Simulation summary

Within PBEsol, La4PAsBiSb (space group No. 10) is found to have a bulk modulus of 64 GPa. KLi2CuO2 (space group I4/mmm) was studied in PBEsol, where its lowest optical phonon at the zone centre (negative if imaginary) equals -55.04 cm⁻¹. SiCO4 (space group C2221) was studied in PBEsol, where its energy of formation equals -1.92 eV per atom. ScFrS2 (space group No. 194) was studied in HSE06 (remark: without LO-TO splitting), where its top optical phonon equals 364 cm⁻¹. Within HSE06, Ca2BaSeO6 (space group No. 148) is found to have a lowest optical phonon at the zone centre (negative if imaginary) of 92.70 cm⁻¹. GaInO3 (space group No. 155) was studied in r²SCAN, where its lattice constant a equals 5.268 Å, its lattice constant c equals 13.91 Å, its density equals 6.929 g/cm³ and its mean distance to the nearest neighbour equals 2.026 Å. L12 Ni3Sn (space group Pm-3m) was studied in vdW-DF-cx (remark: without LO-TO splitting), where its top optical phonon equals 262 cm⁻¹. Within PBEsol, RuYRbH6 (space group No. 216) is found to have a static permittivity of 36.4. Within BEEF-vdW, wurtzite InAs (space group P63mc) (-1.5% biaxial strain in the (0001) plane) is found to have a volume of 29.6 Å³ per atom. In experiments on unstrained InAs (F-43m), the volume is 27.79 Å³/atom (diffraction). CuRhLa2C (space group No. 123) was studied in PBEsol, where its energy of formation equals -0.24 eV per atom. BeSiP2 (space group No. 122) was studied in PBEsol, where its shear modulus (Hill average) equals 70.45 GPa, its Young's modulus (Hill average) equals 170.5 GPa, its elastic constant C11 equals 166.9 GPa, its elastic constant C12 equals 61.73 GPa, its elastic constant C13 equals 63.50 GPa and its elastic constant C33 equals 170.9 GPa. RuNb2 (space group No. 139) was studied in PBEsol, where its resistivity times mean free path, ρλ (mean over directions) equals 8.077 10⁻¹⁶ Ω m², its resistivity times mean free path, ρλ (in the basal plane) equals 7.691 10⁻¹⁶ Ω m², its Poisson's ratio (Hill average) equals 0.380, its longitudinal speed of sound in a polycrystal equals 5.642 km/s, its transverse speed of sound in a polycrystal equals 2.482 km/s and its elastic Debye temperature equals 329.9 K.